First-principles data

Calculations on La5Ag4Cd [P4/mmm] (-1% biaxial strain in the (001) plane) with DFT-PBEsol yield an average DOS within approximately ±0.2 eV of the Fermi level of 1.107 states/eV per atom and a half-trace of the in-plane stress tensor (compression negative) of -0.295 GPa.
With DFT-PBEsol, we obtain for V5Ir [Cmmm] a calculated E_gap of 0.00 eV.
Calculations on MnP-type NiGe (uniaxial [001] strain of -1%) with DFT (LDA) yield an average DOS within approximately ±0.2 eV of the Fermi level of 0.285 states/eV per atom.
Calculations on Ba2Ir2Al7Tl [P2/m] with r²SCAN+D3(BJ) (remark: doubtful: it includes the strain energy of another functional's geometry) yield a formation energy per atom of -0.44 eV atom⁻¹.
With DFT-HSE06, we obtain for Ti5In4Ge [P4/mmm] (remark: doubtful: it includes the strain energy of another functional's geometry) a formation energy per atom of -0.28 eV atom⁻¹.
With DFT-HSE06, we obtain for MgNbOsAl [F-43m] a calculated E_gap of 0.81 eV.
With DFT-HSE06, we obtain for Rb3NbO4 [I-42m] ((100) in-plane biaxial strain of +1.5%) a conduction-band effective mass of 0.58 mₑ.
With DFT-PBEsol, we obtain for UOsGa5 [P4/mmm] ((100) in-plane biaxial strain of +1%) a c of 6.676 Å, a density of 10.29 g/cc, an average nearest-neighbor distance ⟨dNN⟩ of 2.655 Å, a smallest first-neighbour distance of gallium of 2.531 Å, a distance from Ga to its farthest first-shell neighbor of 3.065 Å and a relative change in the (100) interplanar spacing of -0.596 %. As measured, unstrained UOsGa5 (HoGa5Co type, P4/mmm) has a = 4.318, c = 6.813 Å.
With DFT-PBEsol, we obtain for AgSbSe [Pnma] (uniaxial [001] strain of +0.8%) an energy difference ΔE with respect to the unstrained lattice of 0.137 meV/atom and a uniaxial stress σ (positive in tension) of 0.199 GPa.
Calculations on SnPd2SeS2 [C2/m] with DFT-r2SCAN yield an average DOS within approximately ±0.4 eV of the Fermi level of 0.234 states/eV per atom.
With DFT-r2SCAN, we obtain for Cd2Hg6S5Te3 [P3m1] a density of 6.968 g/cc, an average nearest-neighbor distance ⟨dNN⟩ of 2.625 Å, a lattice constant a of 4.360 Å, a c of 28.53 Å and an average of the 4 shortest interatomic distances from the Hg site of 2.685 Å.
Calculations on MnZn12 [Im-3] (fixed MnAl12 cell) with DFT-r2SCAN yield an average DOS within approximately ±0.4 eV of the Fermi level of 0.357 states/eV per atom, a spin polarisation near the Fermi level of -8.68 % and a largest atomic spin magnetic moment of 3.677 μB.
With PET-OMat-S (machine-learned potential), we obtain for MgPd4Zn2Ga [Amm2] a G_VRH of 41.42 GPa, a Young's modulus (Voigt–Reuss–Hill average) of 112.1 GPa, a Γ-point frequency of the computational cell's topmost phonon branch of 284.1 cm^-1, an energy relative to the P4/mmm ordering of 3.630 meV/atom, a Poisson's ratio (Hill) of 0.353 and an isotropic aggregate VP of 4.486 km s⁻¹.
With r²SCAN+SOC, we obtain for ordered BeSnP1.5Sb0.5 [C2] a cell volume per atom of 21.7 Å³/atom.
With PBEsol+DMFT, we obtain for Cr6SnP [Pm-3] a largest persistent d-electron local moment in the paramagnet of 0.210 μB, an instantaneous d-shell moment (maximum over sites) of 1.954 μB and a quasiparticle mass renormalisation of 1.289.
Calculations on TaNbCo2Al4 [P-4m2] with DFT-PBEsol yield a C33 of 183.4 GPa, a C44 of 65.53 GPa, a Poisson's ratio (Hill) of 0.311, an isotropic aggregate VP of 5.448 km s⁻¹, a transverse elastic wave velocity in the polycrystal of 2.852 km s⁻¹ and a Debye temperature from elastic constants of 390.7 K.
With DFT (LDA), we obtain for WS3 [Pm-3m] a cell volume per atom of 24.5 Å³/atom.
With DFT-PBEsol, we obtain for Pd2Co3Pt2Ni [I-4m2] a density of 13.61 g/cc, an average nearest-neighbor distance ⟨dNN⟩ of 2.597 Å, a lattice constant a of 3.755 Å, a c of 14.52 Å and an average of the 12 shortest interatomic distances from the Pd site of 2.626 Å.
With DFT-r2SCAN, we obtain for Ga2Al2BAs5 [Cm] (Cm order with 53% unlike pairs) an E − E(Cm order, 58% unlike pairs) of 0.278 meV/atom.
With DFT-r2SCAN, we obtain for AuBiTe [C2/c] ((001) in-plane biaxial strain of +0.8%) a cell volume per atom of 29.9 Å³/atom.
With r²SCAN+D3(BJ)-ATM, we obtain for SC16 GaAs [Pa-3] a cell volume per atom of 20.8 Å³/atom. Measurements on GaAs (F-43m) find a volume of 22.59 Å³/atom (diffraction).
Calculations on Hf4CN2 [P1] with optPBE-vdW yield an average DOS within approximately ±0.4 eV of the Fermi level of 0.292 states/eV per atom.
Calculations on beta-Mn2V2O7 [C2/m] with MN15 yield a total magnetic moment per atom of 0.91 μB/atom.
With DFT-PBEsol, we obtain for ordered PuSe0.25S0.75 [Pm-3m] ((001) in-plane biaxial strain of +2.4%) (remark: doubtful) an energy difference ΔE with respect to the unstrained lattice of 16.77 meV/atom.
With MACE-MPA-0 (machine-learned potential), we obtain for CaO2 [Pa-3] a formation energy per atom of -2.12 eV atom⁻¹. In the lab, CaO2 (tetragonal, I4/mmm) shows a formation enthalpy of -659 kJ/mol, or -2.28 eV/atom.
With HSE06+D3(BJ), we obtain for C3F6 [P-1] (pressurized to 4 GPa) a calculated direct gap Eg,dir of 6.658 eV.
With DFT-r2SCAN, we obtain for AuAlS2 [P4_2/m] a conduction-band effective mass of 0.57 mₑ.
Calculations on Na3RhO4 [I4/mmm] with DFT-HSE06 yield a largest atomic spin magnetic moment of 0.895 μB.
With DFT-HSE06, we obtain for WNi2 [I4/mmm] (fixed NbNi2 cell) a C13 of 133.3 GPa, a C33 of 424.6 GPa, a C44 of 88.53 GPa and a Poisson's ratio (Hill) of 0.335.
With rev-vdW-DF2, we obtain for C8H22N2O20 [P-1] (remark: doubtful) a reciprocal of the direction-averaged inverse hole effective mass of 8.653 mₑ.
With WC, we obtain for TaMoN2 [Pmma] (remark: doubtful: it includes the strain energy of another functional's geometry) a formation energy per atom of -1.07 eV atom⁻¹.
Calculations on delafossite CuGaO2 [R-3m] with LDA (VWN) yield a calculated E_gap of 0.95 eV. In experiments on it, the band gap is 2.55 eV (powder, optical absorption).